Calculated properties

When Cd substituting for In (site 1 of 2) in In2GaSb3 [P3m1] (1 in 8) is calculated with DFT-PBE (remark: doubtful: the cell isn't fully relaxed), the density of states within about 0.4 eV of the Fermi level is 0.167 states/eV per atom.

We ran DFT-PBEsol on the (110) face of indium gallium nitride (InGaN$_2$) [I-42d, No. 122] (5.1-Å-thick slab) and found that its ionization energy is 5.1 eV.

We ran HSEsol on the (0001) surface of ilmenite-type MgGeO3 [R-3] (9.2 Å film) and found that its calculated smallest direct gap is 5.599 eV. When bulk MgGeO3 (Pbca) is measured, the optical gap is 5.68 eV (polycrystal, 295 K, diffuse reflectance).

When an ultrathin sheet of Ga$_8$Se$_5$Te$_2$S is calculated with PBEsol+D3(BJ), the electron affinity is 3.8 eV.